Within GFN1-xTB (tight binding), zinc-blende AlP [F-43m] is found to have a polycrystalline shear wave velocity of 4.122 km s⁻¹ and a Debye temperature from elastic constants of 491.2 K. Experiment gives it a Debye temperature of 687 K (300 K).

AgTlV₂O₆ [C2/c] was studied in PBE+U, where its largest local spin magnetic moment μ_spin equals 0.000 Bohr magnetons.

face-centered cubic gold was studied in optB88-vdW, where its c44 equals 27.19 GPa. In the lab, it shows a C44 of 42 GPa (fcc).

Within GGA-PBE, Nb₂CN [P4/mmm] (uniaxial [100] strain of +1.5%) is found to have an average DOS within approximately ±0.2 eV of the Fermi level of 0.458 states/eV per atom, an avg. Fermi velocity v_F of 7.575 10⁵ m/s, a strain energy per atom of 3.212 meV atom⁻¹ and a uniaxial stress (+ tensile, − compressive) of 6.197 GPa.

Within GGA-PBEsol, ordered Ga₀.₅Al₀.₅N [P3m1] (+2% strain along [0001], no Poisson relaxation) is found to have a calculated band gap of 2.48 eV.

Within GGA-PBE, RuNiAgAl₂ [I4mm] is found to have an average DOS within approximately ±0.2 eV of the Fermi level of 0.503 states/eV per atom.

Within GGA-PBEsol, HfSi2O6 [C222] is found to have a density of 3.598 g cm⁻³, a mean nearest-neighbour distance of 1.657 Å, a length of lattice vector a of 5.189 Å and a length of lattice vector c of 5.983 Å.

Within GGA-PBEsol, Sr₂MnO₃Cl [P4/nmm] (magnetic moments reversed on every other (100) plane) is found to have an average volume per atom of 15.3 Å³ per atom. As measured, Sr2MnO3Cl (P4/nmm) has a volume of 15.54 Å³/atom (diffraction).

Within GGA-PBE, Ba₂SrZr₃O₉ [P3̄m1] is found to have a conduction-band effective mass of 0.50 m_0.

Within r²SCAN, an ultrathin sheet of ordered W₀.₅Mo₀.₅Te₂ (-2% uniaxial strain along the shortest lattice vector) is found to have a workfunction of 4.52 eV.

Within GGA-PBE, Rb₄SnO₄ [P1̄] is found to have an average volume per atom of 23.7 Å³ per atom. Experiment gives it a volume of 22.45 Å³/atom (293 K, diffraction).

Pd₂AuHg [Fm3̄m] was studied in r²SCAN (remark: doubtful: the cell is unstable against strain in DFT), where its c11 equals 130.8 GPa, its c12 equals 154.0 GPa and its c44 equals 74.86 GPa.

WRu [R3̄m] was studied in GGA-PBEsol, where its density equals 16.18 g cm⁻³, its mean nearest-neighbour distance equals 2.740 Å, its length of lattice vector a equals 2.750 Å, its length of lattice vector c equals 13.40 Å and its mean bond length between the W site and its 12 nearest neighbours equals 2.745 Å.

K2NiF4-type strontium orthostannate [I4/mmm] ((100)-plane biaxial strain: +1.2%) was studied in GGA-PBEsol, where its lowest Γ-point phonon frequency excluding acoustic modes (imaginary reported as negative) equals 73.32 1/cm.

Pt₂PdNiSi₄ [Pm] was studied in MACE-MPA-0 (machine-learned potential), where its average volume per atom equals 14.4 Å³ per atom.

Within HSE, an ultrathin sheet of GaP (gallium phosphide) (in the GaAs lattice) is found to have a calculated smallest direct gap of 1.919 eV.

Ca₃LaPb₈ [P4̄m2] was studied in PET-OMat-S (machine-learned potential), where its ΔH_f equals -0.22 eV per atom.

Within PET-OMat-S (machine-learned potential), ordered Sn₀.₅Si₀.₅C [P6₃mc] (uniaxial [0001] strain of -1%) is found to have an average volume per atom of 13.3 Å³ per atom.

Within revPBE, CaSnF6 [R-3] is found to have a conduction-band effective mass of 0.93 m_0.

An ultrathin sheet of As₄P₃Br₃ (+2.4% uniaxial strain along the shortest lattice vector) was studied in HSE06@PBE, where its calculated band gap equals 1.34 eV.

Ge2BiGaTe5 [P3m1] was studied in DFT-LDA, where its ΔH_f equals -0.12 eV per atom.

CoGe (cobalt monogermanide) [P6₃/mmc] was studied in r²SCAN, where its average DOS within approximately ±0.2 eV of the Fermi level equals 0.507 states/eV per atom and its avg. Fermi velocity v_F equals 5.469 10⁵ m/s.

ordered In₀.₅Ga₁.₅O₃ [Cm] was studied in PBEsol+D3(BJ), where its ΔH_f equals -1.89 eV per atom.

ordered In₀.₇₅Ga₀.₂₅As [R3m] (uniaxial [0001] strain of +1.2%) was studied in rev-vdW-DF2, where its calculated band gap equals 0.00 eV. In experiments on unstrained In0.75Ga0.25As (alloy, F-43m), the band gap is 0.57 eV (12 K, band-to-band photoluminescence peak).